1. Ge2TeSe (space group R-3m): HSE06+D3 computed direct gap E<sub>g</sub>^dir 0.32 eV, computed electronic band gap E<sub>g</sub> with SOC included 0.17 eV, crystal density 6.35 g/cm3, energy relative to competing phases 43 meV per atom
2. PbBi<sub>12</sub>O<sub>20</sub> (space group I23, No. 197): HSE06 computed direct gap E<sub>g</sub>^dir 3.11 eV
3. beta-TaON (space group P21/c): HSE06 computed direct gap E<sub>g</sub>^dir 3.40 eV, crystal density 11.01 g/cm3, energy relative to competing phases -38 meV per atom; vs observed: smallest direct gap 2.67 eV (powder, optical)
4. GaGeO<sub>3</sub> (space group P2<sub>1</sub>/c, No. 14): HSE06 computed direct gap E<sub>g</sub>^dir 3.90 eV, computed electronic band gap E<sub>g</sub> with SOC included 3.81 eV, crystal density 5.32 g/cm3, energy relative to competing phases 125 meV per atom
5. MgCdSeS (space group P3m1, No. 156): HSE06 computed direct gap E<sub>g</sub>^dir 2.39 eV
6. AgAlTe2 (space group I-42d): HSE06 computed direct gap E<sub>g</sub>^dir 2.09 eV, computed electronic band gap E<sub>g</sub> with SOC included 1.89 eV, crystal density 5.26 g/cm3, energy relative to competing phases -68 meV per atom; vs observed: band gap 2.27 eV (300 K, room-temperature measurement quoted from Tell et al.)
7. Cu<sub>2</sub>CdSnTe<sub>2</sub>S<sub>2</sub> (space group Fmm2, No. 42): HSE06 computed direct gap E<sub>g</sub>^dir 0.56 eV, computed electronic band gap E<sub>g</sub> with SOC included 0.49 eV
8. cubic Sc<sub>2</sub>O<sub>3</sub>: HSE06 computed direct gap E<sub>g</sub>^dir 5.70 eV; vs observed: band gap 6.0 eV (approximate)
9. Al<sub>2</sub>Te<sub>3</sub> (space group R-3c, No. 167): HSE06 computed direct gap E<sub>g</sub>^dir 0.89 eV; vs observed: Al2Te3 (wurtzite, P63mc): optical gap 2.2 eV (300 K)
10. TlSbCl<sub>4</sub> (space group P2<sub>1</sub>/c, No. 14): HSE06 computed direct gap E<sub>g</sub>^dir 4.19 eV
11. Ga<sub>7</sub>Ru(BF<sub>4</sub>)<sub>8</sub> (space group P1, No. 1): r2SCAN0 computed direct gap E<sub>g</sub>^dir 4.19 eV, crystal density 3.01 g/cm3, energy relative to competing phases 124 meV per atom
12. Ba<sub>4</sub>PdO<sub>6</sub> (space group R-3c, No. 167): r2SCAN computed direct gap E<sub>g</sub>^dir 1.66 eV
13. SnIrSe (space group Pbca): HSE06 computed direct gap E<sub>g</sub>^dir 1.27 eV
14. BaYFe<sub>2</sub>O<sub>5</sub> (space group Pmma, No. 51): HSE06 computed direct gap E<sub>g</sub>^dir 2.04 eV
15. Mg<sub>3</sub>In<sub>2</sub>S<sub>6</sub> (space group P-3m1, No. 164): HSE06 computed direct gap E<sub>g</sub>^dir 2.24 eV, computed electronic band gap E<sub>g</sub> with SOC included 2.21 eV
16. Ba<sub>2</sub>CaSeO<sub>6</sub> (space group Fm-3m, No. 225): HSE06 computed direct gap E<sub>g</sub>^dir 4.27 eV, computed electronic band gap E<sub>g</sub> with SOC included 4.26 eV
17. ZnSiAsP (space group I2<sub>1</sub>2<sub>1</sub>2<sub>1</sub>, No. 24): HSE06 computed direct gap E<sub>g</sub>^dir 1.86 eV
18. Ca12Ga14O33 (space group I-4): HSE06 computed direct gap E<sub>g</sub>^dir 2.78 eV, computed electronic band gap E<sub>g</sub> with SOC included 2.77 eV
19. InSbSi<sub>2</sub>Te<sub>6</sub> (space group P312, No. 149): HSE06 computed direct gap E<sub>g</sub>^dir 1.32 eV, computed electronic band gap E<sub>g</sub> with SOC included 0.44 eV
20. SrNi<sub>4</sub>O<sub>8</sub> (space group R-3m, No. 166): HSE06 computed direct gap E<sub>g</sub>^dir 1.71 eV, crystal density 4.54 g/cm3, energy relative to competing phases 99 meV per atom
21. BaAl<sub>2</sub>Ti<sub>2</sub>O<sub>8</sub> (space group P-3, No. 147): r2SCAN computed direct gap E<sub>g</sub>^dir 5.29 eV
22. Gd<sub>4</sub>Zr<sub>3</sub>O<sub>12</sub> (space group P-1, No. 2): HSE06 computed direct gap E<sub>g</sub>^dir 5.77 eV
23. monoclinic Cu2GeS3 (space group Cc): HSE06 computed direct gap E<sub>g</sub>^dir 1.35 eV, computed electronic band gap E<sub>g</sub> with SOC included 1.34 eV, crystal density 4.39 g/cm3, energy relative to competing phases -27 meV per atom; vs observed: band gap 1.59 eV (exciton photoluminescence), density 4.36 g/cm³
24. RaCd<sub>2</sub>V<sub>2</sub>O<sub>8</sub> (space group I4<sub>1</sub>/acd, No. 142): r2SCAN+U computed direct gap E<sub>g</sub>^dir 3.32 eV
25. Dy<sub>2</sub>Mo<sub>3</sub>O<sub>12</sub> (space group P-42<sub>1</sub>m, No. 113): HSE06 (remark: 4f levels left out) computed direct gap E<sub>g</sub>^dir 5.17 eV
26. Ca<sub>5</sub>ZnO<sub>6</sub> (space group C2/m, No. 12): HSE06 computed direct gap E<sub>g</sub>^dir 5.15 eV
27. berlinite (AlPO4) (space group P3121): HSE06 computed direct gap E<sub>g</sub>^dir 7.89 eV
28. BaCuN (space group C2/c): HSE06 computed direct gap E<sub>g</sub>^dir 0.56 eV, computed electronic band gap E<sub>g</sub> with SOC included 0.56 eV
29. PbSn<sub>3</sub>Te<sub>4</sub> (space group Pm-3m, No. 221): HSEsol computed direct gap E<sub>g</sub>^dir 0.11 eV, crystal density 7.03 g/cm3, energy relative to competing phases 6 meV per atom
30. Mg<sub>2</sub>TeS (space group I-42d, No. 122): HSE06 computed direct gap E<sub>g</sub>^dir 3.40 eV
31. MoSeS (space group P-3m1, No. 164): HSE06 computed direct gap E<sub>g</sub>^dir 1.99 eV, computed electronic band gap E<sub>g</sub> with SOC included 1.21 eV; vs observed: MoSeS (P3m1): optical gap 1.78 eV (film, 1 layer, 0 K, photoluminescence of the neutral exciton)
32. VMo<sub>3</sub>O<sub>6</sub> (space group R3, No. 146): r2SCAN+U computed direct gap E<sub>g</sub>^dir 1.43 eV, computed electronic band gap E<sub>g</sub> with SOC included 1.36 eV